Calculated properties

## Na2TlSbI6 (R3), neutral Na vacancy (site 1 of 2), 30-atom cell
r2SCAN results
mean outward shift of the defect site's first shell of neighbours: 0.027 Å
largest shift of a host atom: 0.627 Å

## wolframite-type nickel(II) molybdate
SCAN0 results
remark: not the ground state
calculated widest gap near the Fermi level: 4.165 eV
calculated gap between filled and empty levels: 4.165 eV
largest spin moment on one atom: 1.765 μB
measured: band gap 1.7 eV (polycrystal, 295 K, optical reflectance edge); NiMoO4 (C2/m): ordered moment 1.45 μB (for Ni, 1.5 K, neutron powder diffraction)

## Sn5Ge4Si3 (No. 156), Bi dopant on a Si site (next to 3 Ge and 1 Sn), 1 in 9
MACE-MPA-0 (machine-learned potential) results
substitution energy: 0.12 eV

## Ca2MgPAs (No. 36)
HSE06 results
mean electron mass: 0.35 m_e

## 2H-niobium(IV) selenide
HSE06+D3(BJ) results
density of states within about 0.4 eV of the Fermi level: 0.613 states/eV per atom

## intermetallic CaYRh2(1 1 0) surface (No. 123), 9.5 Å film
r2SCAN results
density of states within about 0.2 eV of the Fermi level: 0.642 states/eV per atom

## vanadium(II) oxide (No. 129)
PBEsol results
volume: 8.7 Å³/atom
measured: VO (Fm-3m): volume 8.74 Å³/atom (diffraction)

## SrCo2Sb2 (strontium cobalt antimonide) (No. 139), (1 0 0) face, 8.6 Å film
r2SCAN results
net moment: 0.60 μB/atom

## Cs2AgAuCl2Br4 (No. 139)
HSE06 results
calculated band gap: 1.57 eV

## intermetallic Sc2Fe3Al(10-10) surface (No. 194), 8.6 Å film
HSE06 results
remark: doubtful
work function: 3.35 eV

## Hg3Zn2Te5 (mercury zinc telluride) (No. 44)
Stillinger-Weber (force field) results
bulk modulus: 46 GPa

## intermetallic Ta3In(1 1 0) surface (No. 123), 7.2 Å film
r²SCAN+D3(BJ) results
surface energy: 2.48 J/m2

## MgZrTa2O8 (magnesium zirconium tantalum oxide) (No. 3), P dopant on an O site (site 2 of 4), 1 in 16
r2SCAN results
net spin moment of the cell: 1 μB

## MgZnCd3STe4 (Cc)
PET-MAD-S 1.6 (machine-learned potential) results
volume: 31.2 Å³/atom

## intermetallic Pt3CuAl2 (No. 123)
PBEsol results
remark: without LO-TO splitting
top optical phonon: 369 cm-1

## nickel monosilicide, slab cut parallel to the (001) plane, about 8 Å thick, with Ti for the outermost Ni
PBEsol results
work function: 4.37 eV

## elpasolite cesium sodium lanthanum bromide
HSE06@PBE results
calculated band gap: 5.59 eV

## intermetallic AgCu4Al3 (No. 156)
SevenNet-0 (machine-learned potential) results
elastic constant C44: 33.81 GPa
Poisson's ratio (Hill average): 0.365
longitudinal speed of sound in a polycrystal: 4.860 km/s
transverse speed of sound in a polycrystal: 2.238 km/s
elastic Debye temperature: 310.0 K

## intermetallic NbV2Ga2 (No. 12), neutral Ga vacancy defect, 30-atom cell
r2SCAN results
mean outward shift of the defect site's first shell of neighbours: -0.016 Å
largest shift of a host atom: 0.145 Å

## Sc3ZnAl3Ge2 (scandium zinc aluminum germanide) (No. 189), (10-10) face, 5.9 Å film
LDA results
remark: doubtful: it includes the strain energy of another functional's geometry
surface energy: 1.42 J/m2

## Cs2RbFeF6 (cesium rubidium iron fluoride) (No. 225), (1 1 0) face, 13.0 Å film
HISS results
remark: doubtful: it includes the strain energy of another functional's geometry
surface energy: 0.29 J/m2

## intermetallic NbNiAl2 (No. 119)
PET-OMat-S (machine-learned potential) results
shear modulus (Hill average): 46.19 GPa
Young's modulus (Hill average): 124.4 GPa
elastic constant C11: 186.6 GPa
elastic constant C12: 135.7 GPa
elastic constant C13: 99.71 GPa
elastic constant C33: 177.2 GPa

## In3Te (indium telluride) (No. 62), (0 0 1) face, 6.5 Å film
BEEF-vdW results
density of states within about 0.2 eV of the Fermi level: 0.412 states/eV per atom

## SrAlSi2 (strontium aluminum silicide) (No. 164)
r²SCAN+D3(BJ)-ATM results
density of states within about 0.4 eV of the Fermi level: 0.180 states/eV per atom

## elemental rhodium, slab cut parallel to the (0001) plane, about 13 Å thick, with Ni for the outermost Rh
EV93 results
density of states within about 0.2 eV of the Fermi level: 1.672 states/eV per atom
spin polarisation near the Fermi level: -17.68 %
largest spin moment on one atom: 0.854 μB

## Sc4As3Te (No. 194)
r²SCAN+SOC results
remark: doubtful: it includes the strain energy of another functional's geometry
energy of formation: -1.60 eV/atom

## TaSbO5 (No. 26)
PBEsol results
energy of formation: -2.11 eV/atom

## HfSn2S6 (hafnium tin sulfide) (No. 162), atomically thin sheet, 3 layers
SCAN results
ionization energy: 7.10 eV

## ZrTiAs2 (zirconium titanium arsenide) (No. 160), (11-20) face, 5.5 Å film
PBEsol results
surface energy: 1.57 J/m2

## Zn2SnGeP4 (No. 82)
r2SCAN results
volume: 21.2 Å³/atom

## LiCa2NTe (P4/mmm), Pb substituting for Li, 1 in 6
AM05 results
remark: doubtful: it includes the strain energy of another functional's geometry
substitution energy: 2.63 eV

## Y4Ge2N (No. 139)
PBEsol results
energy of formation: -1.08 eV/atom